Q: What does DFT-PBEsol give for LiInHf₂O₆ in Pmm2 (at 6 GPa)?
A: The effective mass of electrons is 0.51 m₀.

Task: estimate the DFT-PBE result for CoPd in P6̄m2.
Answer: average volume per atom 13.4 Å^3/atom

Task: estimate the HSE06@PBE result for Cs₂SnGeI₆ in P4/m (uniaxial [100] strain of -3%).
Answer: calculated bandgap energy 0.63 eV
In experiments on Cs2SnGeI6 (alloy, R3m), the band gap is 1.5 eV (film, optical absorption).

Q: What does DFT-PBEsol give for CO₂ in P6₂22 (at 9 GPa) (remark: doubtful)?
A: The hole effective mass (harmonic mean over directions) is 1.634 m₀.